First-principles data

Within DFT (PBE), a neutral Al vacancy (5-fold site) in alpha-Al2S3 (P61) (30-atom cell) is found to have a mean outward shift of the defect site's first shell of neighbours of -0.064 Å and a largest shift of a host atom of 0.927 Å.
Within DFT (PBEsol), the (010) surface of orthorhombic PtSi (Pnma) (9.0 Å film) is found to have a work function of 5.03 eV. When PtSi (Pnma) is measured, the work function is 5.4 eV (approximate mid-value of reported values).
Neutral Cr(Co) in cochromite (cobalt chromite) (supercell size: 28 atoms, reference: pure elements) was studied in DFT (PBEsol), where its defect formation energy equals -1.07 eV.
Sc2AlGaO6 (No. 146) was studied in rSCAN, where its volume equals 10.2 Å³ per atom.
the rutile titanium dioxide(1 0 0) surface (7.0 Å slab) was studied in MACE-MPA-0 (machine-learned potential), where its surface energy equals 0.66 J/m². As measured, TiO2 (rutile, P42/mnm) has a mean surface energy of 2.2 J/m² (calorimetry).
The (110) surface of NiSi2 (Fm-3m) (7.6 Å film) was studied in DFT (PBEsol), where its mean distance to the nearest neighbour equals 2.311 Å, its distance between the film's outermost nuclei equals 5.695 Å and its shortest distance between two atoms equals 2.272 Å.
Within MACE-MPA-0 (machine-learned potential), CoCuAl (No. 216) is found to have a volume of 14.2 Å³ per atom.
Within PBE+D4, ordered Cd0.5Hg0.5Te (No. 115) is found to have a volume of 35.4 Å³ per atom.
Within DFT (LDA), the β-yttrium disilicate(1 1 0) surface (No. 12) (10.7 Å slab) is found to have an electron affinity of 2.22 eV.
Within HSE06@PBE, a 2D sheet of MoSeTe (No. 164) (number of layers: 3) (remark: doubtful) is found to have an ionization potential of 5.08 eV.
Neutral Zn(Ag) in ZnAg3 (No. 194) (24-atom supercell, Ag-rich conditions) was studied in DFT (PBEsol), where its defect formation energy equals 0.08 eV.
Sb(Se) in Mo2S2SeTe (No. 156) (on 1 of 4 sublattice sites) was studied in r2SCAN+D3(BJ), where its lattice constant a equals 3.310 Å, its lattice constant c equals 12.91 Å, its mean distance from the doped site to its 3 nearest neighbours equals 2.743 Å and its change in volume per atom equals 0.886 %.
A 2D sheet of 3R-gallium selenide (number of layers: 4) was studied in PET-OMat-S+D3(BJ) (machine-learned potential), where its cleavage energy equals 0.32 J/m².
Within DFT (PBEsol), the CoFe(0 0 1) surface (No. 74) (15.9 Å slab) is found to have a work function of 5.01 eV.
indium monotelluride (No. 225) was studied in DFT (PBEsol), where its volume equals 29.2 Å³ per atom. In the lab, InTe (Fm-3m) shows a volume of 29.22 Å³/atom (diffraction).
Within DFT (PBE), the Mg2SnSiN4(1 0 0) surface (No. 82) (7.1 Å slab) is found to have a work function of 5.11 eV.